Task: estimate the DFT-PBEsol result for MgTc3Co3P4 (space group P-6m2, hexagonal).
Answer: calculated band gap 0.00 eV

Task: estimate the VASP (PBEsol with hybrid band edges) result for 4H-SiC, doped with 10^20 cm⁻³ Al, grown at 1700 °C with anion share 1.
Answer: decimal logarithm of the hole number density per cubic centimetre 17.47, E_A − E_V 0.354 eV and solute supersaturation Δμ 0.227 eV

Measurements on As (yellow) find a formation enthalpy of 14.6 kJ/mol (relative to gray arsenic).
Q: What does DFT-r2SCAN give for As (space group Pm-3m)?
A: The formation energy from the elements is 0.16 eV per atom.

Q: What does DFT-r2SCAN give for the TaON(111) surface (space group Pca21, orthorhombic) (remark: may be polar)?
A: The surface energy σ is 1.70 J/m^2.

Q: What does DFT-r2SCAN give for TbNbC2 (space group R-3m, rhombohedral) (remark: 4f levels left out)?
A: The calculated band gap is 0.00 eV.

When VI2 (P-3m1) is measured, the formation enthalpy is -263.8 kJ/mol (298 K).
Task: estimate the r2SCAN+rVV10 result for CdI2-type VI2 (space group P-3m1, trigonal).
Answer: formation energy from the elements -0.85 eV per atom

Task: estimate the r2SCAN+rVV10 result for the NaPaO3(001) surface (space group Pnma, orthorhombic).
Answer: surface energy σ 1.23 J/m^2

Task: estimate the DFT-PBE result for the LiLaSn(210) surface (space group F-43m, cubic) (remark: perhaps lowered by a distortion).
Answer: surface energy σ 0.61 J/m^2

Q: What does DFT-PBE give for the LaTh2(11-20) surface (space group P6/mmm, hexagonal)?
A: The surface energy σ is 0.87 J/m^2.

Task: estimate the G0W0@r2SCAN result for Tl3GaS3 (space group P-1, triclinic).
Answer: offset of the lowest direct bandgap above the fundamental bandgap in one-shot GW before excitonic corrections 0.25 eV

Task: estimate the DFT-r2SCAN result for SrCdClF3 (space group P4/nmm).
Answer: magnetization M 0.00 Bohr magnetons per atom

Task: estimate the PET-MAD corrected by r2SCAN, by classical dynamics result for Na2SnTeO6 (space group P6322, hexagonal) (element: Na, temperature: 600, vacancies: 2).
Answer: log₁₀ D_tr of Na (or upper bound) at 600 K for a vacancy fraction of 2% on its sublattice (classical MD, DFT-corrected potential) -5.75 cm²/s, log10 partial ionic conductivity of sodium at 600 K with 2% of Na sites unoccupied (DFT-corrected force-field MD, value or upper bound) -0.77 S/cm and activation energy for Na diffusion with 2% Na vacancies from MD with a DFT-corrected potential 0.02 eV

In experiments on LaPd2Ga3 (P6/mmm), the volume is 18.29 Å³/atom (diffraction).
Q: What does DFT-r2SCAN give for LaPd2Ga3 (space group P6/mmm, hexagonal)?
A: The mean atomic volume is 18.3 Å^3/atom.

Q: What does DFT-r2SCAN give for BaCu4Se3 (space group Cmcm, orthorhombic)?
A: The mean atomic volume is 20.0 Å^3/atom.

Task: estimate the r2SCAN+rVV10 result for RaCuN (space group Cmcm, orthorhombic).
Answer: mean atomic volume 22.6 Å^3/atom

Q: What does RPBE give for the −1% strained Au3Pd/Pd/Pt(111) surface at 150 °C?
A: The minimum exchange energy with the second layer is 0.29 eV and the adsorption energy (ΔE_ads) for CO is -0.815 eV.